Simulation summary

MgGd4Rh (F-43m) by PBE+U -> cell length a 13.94 Å; vs lab value: a = 13.808 Å (single crystal, single-crystal X-ray diffraction)
ytterbium monoselenide (Fm-3m), lattice fixed to that of YbS by DFT (PBE) (remark: doubtful) -> ⟨dNN⟩ 2.826 Å, mean Se-site bond distance (CN = 6) 2.826 Å
calcium titanate (P4mm) by DFT (PBEsol) -> V/N 12 Å³/atom; vs lab value: CaTiO3 (Pnma): volume = 11.17 Å³/atom (298 K, diffraction)
germanium dioxide (Pccn) by HSE06@PBE -> calculated smallest valence-to-conduction band gap at the same k-point 5.162 eV; vs lab value: GeO2 (rutile, P42/mnm): band gap = 4.68 eV